Simulation summary

Se₄WZr in #187; PBE+D3(BJ); density ρ 7.471 g/cm³; mean NN distance 2.611 Å; unit-cell parameter a 3.455 Å; c-axis length 12.71 Å; Zr-site bond length averaged over the 6 nearest neighbours 2.652 Å
BiBrO₄SbY in #139, +1.5% equibiaxial strain in (001); PET-OMat-S (machine-learned potential) (remark: without LO-TO splitting); highest-frequency Γ mode without LO–TO splitting 522 cm^-1
MoNbTe₄ in #187, +3.6% equibiaxial strain in (0001); DFT-PBE; density of electronic states g(E) within roughly 0.2 eV on either side of the Fermi level 0.530 states/eV per atom
ordered Mg₀.₂₅Zn₀.₇₅Se in #156, +4.5% equibiaxial strain in (0001); hybrid DFT (HSE06); calculated E_g (direct) 2.034 eV
vacancy-ordered double perovskite Cl₆Rb₂Sn, -3% uniaxial strain parallel to [110]; hybrid DFT (HSE06); calculated E_g (direct) 3.734 eV [measured: unstrained Cl6Rb2Sn (Fm-3m): optical gap = 4.42 eV (powder, diffuse reflectance)]
AlCHf₂ in #44; DFT (r2SCAN); density of electronic states g(E) within roughly 0.2 eV on either side of the Fermi level 0.564 states/eV per atom; ⟨v_F⟩ 3.037 10⁵ m/s
PbSeO4 in C2/c; SevenNet-l3i5 (machine-learned potential) (remark: without LO-TO splitting); highest-frequency Γ mode without LO–TO splitting 855 cm^-1
MnP₂V in #164; MACE-MPA-0 (machine-learned potential); G_VRH 99.47 GPa; modulus of elasticity (Hill average) 245.8 GPa; elastic constant C11 203.9 GPa; elastic constant C12 93.86 GPa; elastic constant C13 132.1 GPa; elastic constant C33 333.1 GPa